Calculated properties

With HSE06@PBE, we obtain for ordered Sn0.5Ge0.5O2 (Pmn2_1, orthorhombic) (applied [001]–[100] shear of +2.25%) a theoretical smallest direct gap of 2.364 eV.
With MS2, we obtain for TiGe3O8 (Immm, orthorhombic) (remark: doubtful) an electron effective mass of 0.55 m_e.
Calculations on L21 AuAgZn2 with PBEsol yield a lowest optical phonon at the zone centre (negative if imaginary) of 99.73 cm⁻¹.
With PBE, we obtain for indium fluoride (Pm-3m, cubic) a volume of 18 Å³/atom. Experimentally, InF3 (R-3c) has a volume of 15.19 Å³/atom (diffraction).